[DFT-LDA] Nb2InC MAX phase [P63/mmc] (remark: doubtful: it includes the strain energy of another functional's geometry): formation enthalpy = -0.52 eV per atom
[optB88-vdW] WC-type HfS [#187]: near-Fermi-level density of states (DOS, window half-width ≈ 0.2 eV) = 0.067 states/eV per atom
[DFT (PBE)] body-centered cubic V, -0.75% biaxial strain parallel to (110): mean atomic volume = 13.4 Å³/atom; vs observed: unstrained V (Im-3m): volume = 13.88 Å³/atom (diffraction)
[DFT (PBEsol)] NbRuSi [F-43m], on the lattice of VRuSi: near-Fermi-level density of states (DOS, window half-width ≈ 0.2 eV) = 1.028 states/eV per atom, average Fermi velocity = 3.686 10⁵ m/s, Drude plasma energy ħω_p averaged over directions = 5.408 eV, bulk resistivity × MFP, directional mean = 6.866 10⁻¹⁶ Ω m²
[DFT (PBEsol)] trigonal ordered Ga0.5Al0.5N [#156], +2.4% biaxial strain parallel to (0001): mean atomic volume = 11.3 Å³/atom
[r2SCAN meta-GGA] cubic C [#227], 9 GPa: calculated band gap = 4.37 eV; vs observed: C (diamond, Fd-3m) at ambient pressure: band gap = 5.3 eV (300 K)
[DFT-LDA] fluorite-type PtAl2, 1.5 GPa: calculated band gap = 0.00 eV; vs observed: PtAl2 (Fm-3m) at ambient pressure: band gap = 0 eV (a metal, no gap)
[DFT (PBEsol)] monoclinic Ga2S3: bulk modulus B = 36 GPa; vs observed: bulk modulus = 47 GPa (powder, high-pressure X-ray diffraction)
[DFT (PBEsol)] shandite-type Ni3Sn2S2 [R-3m], at 5 GPa: near-Fermi-level density of states (DOS, window half-width ≈ 0.2 eV) = 0.488 states/eV per atom
[DFT (PBE)] trigonal ordered Mg0.5Zn0.5Se [#156] (remark: without LO-TO splitting): top zone-centre optical mode = 281 1/cm
[DFT (PBEsol)] zinc-blende GaAs: VRH Poisson's ratio = 0.243, longitudinal wave speed c_L in a polycrystal = 4.885 km s⁻¹, polycrystalline shear wave velocity = 2.847 km s⁻¹, Θ_D (elastic) = 332.1 K; vs observed: Poisson's ratio = 0.23, longitudinal speed of sound = 5.24 km/s, transverse speed of sound = 3.35 km/s (300 K), Debye temperature = 346 K (zincblende, from elastic constants)
[PBE+D4] zinc-blende BP [F-43m], at 2 GPa: reciprocal of the direction-averaged inverse hole effective mass = 0.284 m0
[DFT (PBEsol)] cubic SrF2 [Fm-3m]: mean atomic volume = 16.0 Å³/atom; vs observed: volume = 15.54 Å³/atom (diffraction)
[DFT (PBEsol)] LaPd2Pb [P4/mmm]: ρ = 10.81 g/cm³, ⟨d_NN⟩ = 3.036 Å, unit-cell parameter a = 4.839 Å, unit cell dimension c = 3.667 Å, average nearest-neighbor distance around Pb (CN = 12) = 3.164 Å, average nearest-neighbor distance around Pd (CN = 12) = 3.164 Å
[DFT-LDA] L12 Ni3Ge, +0.8% axial strain in the [111] direction (remark: doubtful): near-Fermi-level density of states (DOS, window half-width ≈ 0.2 eV) = 0.467 states/eV per atom
[DFT (PBEsol)] trigonal Pt2Al3 [#164]: e-ph resistivity at 300 K (I ∥ ab) = 5.267 μΩ·cm, phonon-limited electrical resistivity ρ_c at 300 K = 9.342 μΩ·cm, λ_ep = 0.168, electron mean free path at 300 K = 29.43 nm
[DFT (PBEsol)] tetragonal ordered Mg0.5Hg0.5S [#115]: m_e* = 0.15 m0
[PW91] cubic ZnS, 3 GPa: m_e* = 0.18 m0; vs observed: ZnS (F-43m) at ambient pressure: electron mass = 0.2 m_e (infrared cyclotron resonance in pulsed fields)
[DFT (PBEsol)] antifluorite Na2Se: bulk modulus B = 25 GPa
[DFT (PBEsol)] α-Ti [#194]: elastic constant C13 = 82.41 GPa, elastic constant C33 = 200.3 GPa, elastic constant C44 = 41.81 GPa, VRH Poisson's ratio = 0.333, longitudinal wave speed c_L in a polycrystal = 6.120 km s⁻¹, polycrystalline shear wave velocity = 3.065 km s⁻¹; vs observed: C13 = 69 GPa (hcp), C33 = 181 GPa (hcp alpha, single crystal, ultrasonic), C44 = 46.5 GPa (experimental value quoted from Landolt-Börnstein), Poisson's ratio = 0.31 (polycrystal, 298 K), longitudinal speed of sound = 6260 m/s (hcp), transverse speed of sound = 3125 m/s (298 K)
[GFN1-xTB (tight binding)] ZB InP, +1.2% axial strain in the [110] direction: total energy per atom referenced to zero strain = 0.849 meV per atom, uniaxial stress (+ tensile, − compressive) = 0.857 GPa
[DFT (PBEsol)] cubic perovskite CsCaBr3: m_e* = 0.33 m0
[DFT (PBEsol)] beta1-Cu3Al [#225], +0.8% biaxial strain parallel to (001): calculated band gap = 0.00 eV
[optB88-vdW] B3 MgS: mean atomic volume = 23.4 Å³/atom; vs observed: MgS (Fm-3m): volume = 17.61 Å³/atom (diffraction)